Computed values

According to DFT (r2SCAN), RuPt in P4/mmm, no. 123 has a density of states N(E) averaged over approximately EF ± 0.2 eV of 1.320 states/eV per atom and a mean carrier speed at the Fermi energy of 4.922 10⁵ m/s.

At the r2SCAN+rVV10 level, MoNi₆Zn in P4/mmm, no. 123 shows an average volume per atom of 11.1 Å^3/atom.

At the DFT-PBEsol level, Y₃TiRu₄ in P4/mmm, no. 123 shows a K0 of 143 GPa.

According to PBEsol+DMFT, VZrCrRu in P4mm (on the lattice of TaZrCrRu) has a largest paramagnetic-state d-shell local moment at long times of 0.895 Bohr magnetons, an instantaneous d-shell moment (maximum over sites) of 2.303 Bohr magnetons and a mass enhancement m*/m of 1.616.

At the SevenNet-0 (machine-learned potential) level, AgAl₄Si in I4₁/amd, no. 141 shows an elastic constant C44 of 10.17 GPa and a Poisson's ratio (Voigt–Reuss–Hill average) of 0.457.

At the HISS level, NiAuCd₂ in R3m, no. 160 shows a density of states N(E) averaged over approximately EF ± 0.2 eV of 0.310 states/eV per atom and a mean carrier speed at the Fermi energy of 9.485 10⁵ m/s.

As measured, unstrained VIr (Cmmm) has a volume of 13.67 Å³/atom (diffraction). At the DFT-PBEsol level, α-VIr in Cmmm, no. 65 (-1.5% uniaxial strain along [100]) shows an average volume per atom of 13.3 Å^3/atom.

According to DFT-PBEsol, ordered Mg₀.₄Zn₀.₆S₀.₂Se₀.₈ in R3m, no. 160 (+1.6% biaxial strain in the (10-10) plane) (remark: without LO-TO splitting) has a highest-frequency Γ mode without LO–TO splitting of 325 cm-1.

At the DFT-PBEsol level, BaCu₂P₄ in I4/mmm, no. 139 shows an elastic-constant Debye temperature TD of 311.6 K.

At the hybrid DFT (HSE06) level, ordered Sr₀.₅Ca₀.₅Al₀.₅Ga₀.₅ in F4̄3m, no. 216 shows a density of states N(E) averaged over approximately EF ± 0.2 eV of 0.401 states/eV per atom, a mean carrier speed at the Fermi energy of 5.480 10⁵ m/s, a modulus of rigidity (Hill average) of 23.53 GPa, an E_Hill of 57.23 GPa, an elastic constant C11 of 49.68 GPa and an elastic constant C12 of 25.55 GPa.

At the PET-MAD-S 1.6 (machine-learned potential) level, ordered CaSe₀.₂S₀.₆Te₀.₂ in Cm, no. 8 shows a lowest optical-branch frequency at the BZ center (negative for an imaginary mode) of 79.22 cm-1.

According to MS1, W₂NiAl₃ in R3̄m, no. 166 has an average volume per atom of 13.6 Å^3/atom.